Calculated properties

Within LDA, Ag (metallic silver) is found to have a volume per atom of 16.0 Å³ per atom. As measured, it has a volume of 16.87 Å³/atom (diffraction). Within PBE+D3(BJ), ordered In₀.₅Ga₀.₅P₀.₅Sb₀.₅ [R3m] is found to have a volume per atom of 27.5 Å³ per atom. Within PBEsol, Li2TaNbO6 [C2] (+1.2% uniaxial strain along [010]) is found to have a volume per atom of 12.0 Å³ per atom. BaPbZr2O6 [Pmm2] was studied in LDA, where its volume per atom equals 14.3 Å³ per atom.